## TiSiC2 (P3m1), -2% [0001] uniaxial strain
GLLB-SC results
direction-averaged hole mass m_h (harmonic mean): 0.513 mₑ

## half-Heusler TiPtSn
AM05 results
volume: 19.5 Å3/atom
observed: volume = 19.48 Å³/atom (diffraction)

## layered LiNbO2
LDA results
formation energy: -2.77 eV per atom

## AlB2-type NbB2, +1% [0001] uniaxial strain
PBEsol results
lattice parameter a: 3.087 angstrom
unit cell dimension c: 3.324 angstrom
volumetric mass density: 6.933 g/cm³
average nearest-neighbor distance ⟨d_NN⟩: 2.000 angstrom
distance from niobium to the closest atom in its first coordination shell: 2.437 angstrom
distance from Nb to its farthest first-shell neighbor: 2.437 angstrom
observed: unstrained NbB2 (hexagonal, P6/mmm): density = 6.8 g/cm³ (298 K); unstrained NbB2 (ε, hexagonal, P6/mmm): a = 3.089, c = 3.303 Å

## KMgP (P4/nmm)
PBEsol results
volume: 24.5 Å3/atom

## LiRhIn2 (Fm-3m)
LDA results
volume: 16.1 Å3/atom

## TaCoCuAl (P4mm)
PBEsol results
volume: 13.0 Å3/atom

## rock-salt BaO (Fm-3m), at 3 GPa
HSE06@PBE results
theoretical min. direct gap: 3.188 eV
observed: BaO (NaCl type, Fm-3m) at ambient pressure: smallest direct gap = 3.98 eV (single crystal, 2 K, direct gap at X point)

## B2 RuGa (Pm-3m), external pressure of 4.5 GPa
PBE results
volume: 13.7 Å3/atom
observed: RuGa (Pm-3m) at ambient pressure: volume = 13.64 Å³/atom (diffraction)

## HfNiGe (F-43m), using the HfNiSn cell parameters
PBEsol results
average nearest-neighbor distance ⟨d_NN⟩: 2.613 angstrom
average nearest-neighbor distance at the 4-coordinate Ge site: 2.613 angstrom

## TaNbC (P3m1)
r2SCAN results
volume: 14.0 Å3/atom

## MgSiN2 (R-3m)
PBEsol results
volume: 8.4 Å3/atom

## ε-TiH2 (I4/mmm), at 6 GPa
PBEsol results
remark: doubtful
avg. Fermi velocity v_F: 2.669 10⁵ m/s

## NaLi2Sb (Fm-3m)
PBEsol results
frequency of the lowest Γ-point optical mode (negative values denote imaginary frequencies): 140.1 cm-1
Tr(κ_L)/3 at 300 K: 3.601 W/(m·K)
lattice thermal conductivity (κ_xx + κ_yy + κ_zz)/3 at 300 K with one isotope per element: 3.695 W/(m·K)

## SbGaNAs (Pmm2)
PBEsol results
volumetric mass density: 6.099 g/cm³
average nearest-neighbor distance ⟨d_NN⟩: 2.214 angstrom
lattice parameter a: 3.512 angstrom
lattice constant b: 4.355 angstrom
unit cell dimension c: 4.992 angstrom
average nearest-neighbor distance at the 2-coordinate Sb site: 2.287 angstrom

## sudburyite (PdSb) (P6_3/mmc)
r2SCAN results
formation energy: -0.43 eV per atom

## LiTlSe2 (I-42d)
PET-OMAD-S (machine-learned potential) results
remark: without LO-TO splitting
highest-frequency Γ mode without LO–TO splitting: 358 cm-1

## K2PtBr4 (P4/mmm)
LAK results
remark: doubtful
direction-averaged hole mass m_h (harmonic mean): 2.352 mₑ

## zinc-blende ZnS (F-43m), +2% biaxial strain in the (001) plane
PBEsol results
polycrystalline shear wave velocity: 2.871 km/s
Debye temperature from elastic constants: 355.2 K
observed: unstrained ZnS (sphalerite, F-43m): transverse speed of sound = 2.56 km/s (mean value for mineral), Debye temperature = 341 K (0 K)

## inverse perovskite Rb3AuO
r2SCAN+rVV10 results
theoretical VBM–CBM gap: 0.19 eV

## wurtzite GaN (P63mc)
PBEsol results
frequency of the lowest Γ-point optical mode (negative values denote imaginary frequencies): 137.9 cm-1
Tr(κ_L)/3 at 300 K: 222.2 W/(m·K)
κ_lat ⊥ c at 300 K: 223.8 W/(m·K)
lattice contribution to the c-axis thermal conductivity at 300 K: 218.9 W/(m·K)
lattice thermal conductivity (κ_xx + κ_yy + κ_zz)/3 at 300 K with one isotope per element: 301.6 W/(m·K)
observed: thermal conductivity = 2.25 W/(cm K) (wurtzite, 300 K), thermal conductivity = 2 W/(cm K) (single crystal, 1e+18 carriers per cm³, in the basal plane, 298 K, n-type, laser flash), thermal conductivity = 2 W/(cm K) (single crystal, 1e+18 carriers per cm³, along c, 298 K, n-type, laser flash)

## alpha-AlF3, biaxial ε_∥ = +3%, (0001) plane
PET-OMat-S (machine-learned potential) results
remark: doubtful
volume: 12.2 Å3/atom
observed: unstrained AlF3 (R-3c): volume = 10.92 Å³/atom (diffraction)

## TiLi2Al (Fm-3m)
optB88-vdW results
frequency of the lowest Γ-point optical mode (negative values denote imaginary frequencies): 228.0 cm-1

## Li2CN2 (I4/mmm), +2% [001] uniaxial strain
r2SCAN results
average electron effective mass: 0.70 mₑ